Calculated properties

crystal  space group  experiment  functional  remark  result
graphite (C)  P63/mmc  a = 2.456, c = 6.706 Å (graphite)  LAK  -  unit cell dimension a 2.461 Å; c lattice constant 7.022 Å
Sb$_2$SnZn  I$\bar{4}$2d, no. 122  -  DFT (LDA)  -  ΔE$_f$ -0.01 eV per atom
Br$_5$Nb  P$\bar{1}$, no. 2  volume 30.28 Å³/atom (215 K, diffraction)  LAK  -  mean atomic volume 32.3 Å^3/atom
Ba$_2$HgS$_5$  Pnma, no. 62  -  vdW-DF2  -  ΔE$_f$ -1.27 eV per atom
tetragonal KN$_3$  I4/mcm, no. 140  volume 16.62 Å³/atom (diffraction)  HSEsol  -  mean atomic volume 16.1 Å^3/atom
Ga$_4$Mn  Im$\bar{3}$m, no. 229  Debye temperature 389 K (cubic PtHg4 type, calorimetric, relaxation calorimetry)  HSEsol  -  Θ$_D$ 394 K
HgF2  Fm-3m  -  B3LYP  -  calculated smallest valence-to-conduction band separation at the same k-point 3.06 eV
CuHgO$_6$Se$_2$  P2$_1$/c, no. 14  -  PBE0  -  calculated smallest valence-to-conduction band separation at the same k-point 4.62 eV
Ba$_2$ClCsS$_4$Sn  P2$_1$/c, no. 14  -  r²SCAN, corrected for spin-orbit coupling  -  calculated smallest valence-to-conduction band separation at the same k-point 3.12 eV
half-Heusler NiSbTi  -  -  HSE06+D3  in its own antiferromagnetic order  magnetic moment per atom 0.00 μB/atom
Nb$_2$S$_{11}$Tl$_4$  P$\bar{1}$, no. 2  -  HSE06+D3  -  unit cell dimension a 7.557 Å; b 8.748 Å; c lattice constant 13.114 Å; angle between the b and c axes 73.48 degrees; β 88.34 degrees; unit-cell parameter γ 86.14 degrees
Cs$_2$HgSe$_2$  Pbam, no. 55  -  revTPSS  -  ΔE$_f$ -0.93 eV per atom